Computed values

Calculations on gallium(III) arsenide (GaAs) with HSE06 yield a calculated lowest direct band-gap energy E_dir of 1.275 eV. Experiment gives it a band gap of 1.43 eV (zincblende).

With r2SCAN, we obtain for the Hf-Ti-Fe-Sn compound Hf2TiFe6Sn3 in Immm a frequency of the highest optical mode at Γ in the computed cell of 279.2 1/cm and a TiFe2Sn–HfFe2Sn mixing energy (Fm-3m endmembers as reference) of 7.021 meV/atom.

With SevenNet-0 (machine-learned potential), we obtain for the Hf-Zr-Ni compound HfZr2Ni in P4/mmm (on the lattice of HfZr2Pd) (remark: without LO-TO splitting) an ω_max(Γ) of 141 1/cm.

With r2SCAN, we obtain for Sc2ZrS4 (scandium zirconium sulfide) in Cmmm a dimensionless electron–phonon coupling λ_el-ph of 0.613 and an electronic mean free path at T = 300 K of 3.478 nm.

Calculations on Ba2AuAs (barium gold arsenide) in R-3m with AM05 yield a V/N of 36.9 Å^3/atom.

Calculations on LaMoN3 (lanthanum molybdenum nitride) in Pmc21 with HSE06 yield a density of 6.720 g/cm3, a mean nearest-neighbour distance of 1.954 Å, a cell length a of 3.749 Å, a lattice constant b of 5.922 Å, a c of 6.164 Å and an average distance d_avg from Mo to the 6 nearest atoms of 2.130 Å.

Calculations on MgLaCuZn in F-43m (on the lattice of MgScCuZn) with LDA yield a calculated electronic band gap of 0.00 eV.

With SCAN, we obtain for the Rh-Pt-Ir-Al compound RhPtIrAl3 in P4mm an electronic DOS in a window of about ±0.2 eV centered on the Fermi energy of 0.208 states/eV per atom.

Calculations on ilmenite-type MnNiO3 with r²SCAN+SOC yield a largest on-site spin moment of 2.743 μ_B and a magnitude of the largest atomic orbital magnetic moment of 0.077 μ_B. Experimentally, it has an ordered moment of 2.2 μB (for Mn, neutron diffraction).

With r2SCAN, we obtain for Cd4SSe2Te in R3m (+2% biaxial strain in the (10-10) plane, other dimensions held) an energy difference ΔE with respect to the unstrained lattice of 7.965 meV/atom and a ⟨σ_∥⟩ (tension positive) of 2.071 GPa.

With r2SCAN, we obtain for the Fe-In compound Fe3In in Pm-3m an electronic DOS in a window of about ±0.2 eV centered on the Fermi energy of 0.567 states/eV per atom, an average Fermi velocity of 4.036 10⁵ m/s, a degree of spin polarisation around E_F of -36.75 % and a largest on-site spin moment of 2.731 μ_B.

Calculations on Ni2Sn in Fd-3m with SevenNet-l3i5 (machine-learned potential) yield a polycrystalline shear modulus in the Voigt-Reuss-Hill approximation of 10.85 GPa, an aggregate Young's modulus Y (VRH) of 31.75 GPa, an elastic stiffness coefficient c11 of 142.1 GPa, an elastic stiffness coefficient c12 of 140.2 GPa, an elastic stiffness coefficient c44 of 31.87 GPa and a Voigt-Reuss-Hill Poisson ratio ν_VRH of 0.462.

With AM05, we obtain for MgRhNi2C (magnesium rhodium nickel carbide) in P4/mmm a V/N of 11.5 Å^3/atom.

With MACE-MPA-0 (machine-learned potential), we obtain for Li3SbTe4 in I-42m a formation energy per atom of -0.54 eV atom⁻¹.

Calculations on Sc2PbSb (scandium lead antimonide) in R-3m with HSE06 yield a bulk elastic modulus of 65 GPa.

With r²SCAN+rVV10, we obtain for the Pt-Au compound Pt2Au3 in R-3m (-1% biaxial strain in the (0001) plane) an electronic DOS in a window of about ±0.2 eV centered on the Fermi energy of 0.421 states/eV per atom.

With r2SCAN, we obtain for Zr2TaC2N in I4/mmm a V/N of 12.1 Å^3/atom.

Calculations on K2HgSnTe4 in I-42m with HSE06@PBE yield a calculated electronic band gap of 0.98 eV.

Calculations on the Ca-Pd-Ni-Zn compound Ca2PdNiZn in Imm2 with HSE06 yield an electronic DOS in a window of about ±0.2 eV centered on the Fermi energy of 0.342 states/eV per atom.

With DD-RSH-CAM, we obtain for InSbS3 in C2/m (-1% biaxial strain in the (100) plane) a calculated lowest direct band-gap energy E_dir of 2.096 eV.

With PBEsol, we obtain for Ba2Al3GaO8 (barium aluminum gallium oxide) in P1 an average distance d_avg from Ga to the 4 nearest atoms of 1.839 Å.

Calculations on SrAg2PbCl6 in R-3 (+0.75% uniaxial strain along [1-100]) with HSE06 (remark: without LO-TO splitting) yield an ω_max(Γ) of 223 1/cm.

With HSE12s, we obtain for Heusler TiNi2Ga in Fm-3m a V/N of 12.3 Å^3/atom. Experiment gives TiNi2Ga (Fm-3m) a volume of 12.71 Å³/atom (diffraction).

With HSE06, we obtain for Ta3Nb5 in P4/mmm (remark: doubtful: the k-mesh, or the interpolation on it, may be too coarse) an electronic DOS in a window of about ±0.2 eV centered on the Fermi energy of 1.144 states/eV per atom.